## CuAlI₄, isolated sheet
GLLB-SC results
calculated smallest direct gap: 2.476 eV

## tetragonal RbCuAlN₂ (P-4m2), +1.5% biaxial strain parallel to (001), zero out-of-plane strain
PET-OMat-S (machine-learned potential) results
energy relative to the unstrained cell: 3.696 meV/atom
mean in-plane stress, positive in tension: 2.267 GPa

## orthorhombic ZrTa₂TiSi₄ (Pmm2), under uniaxial strain of +0.75% in the [010] direction
DFT-PBE results
calculated band gap: 0.0 eV

## hexagonal Nb₅C₆ (P6₃/mcm)
PET-OMat-S (machine-learned potential) results
bulk modulus: 236 GPa

## monoclinic CoGe (C2/m), -0.8% biaxial strain in the (001) plane
DFT-PBEsol results
lattice constant a: 11.44 Å
lattice constant b: 3.683 Å
lattice constant c: 4.889 Å
density: 8.609 g/cm³
mean distance to the nearest neighbour: 2.355 Å
shortest distance from Ge to its first shell of neighbours: 2.337 Å
measured: CoGe (C2/m): a = 11.65, b = 3.807, c = 4.945 Å (on the paper's own axes); unstrained CoGe (Ni3Sn4 type, C2/m): density 8.24 g/cm³ (pycnometric)

## monoclinic Pb₂ZnS₂Se (Cm)
PET-OMat-S (machine-learned potential) results
remark: doubtful: the cell's symmetry or starting geometry may have kept it from a lower structure; without LO-TO splitting
highest zone-center phonon: 235 cm-1

## rhombohedral AgInTcCl₆ (R3)
rVV10 results
volume: 24 Å³/atom

## rhombohedral Ga₃Al₂Sb₅ (R3m), ε_biax = +1.5% in the (0001) plane
PET-MAD-S 1.6 (machine-learned potential) results
energy relative to the unstrained cell: 4.239 meV/atom
mean in-plane stress, positive in tension: 1.549 GPa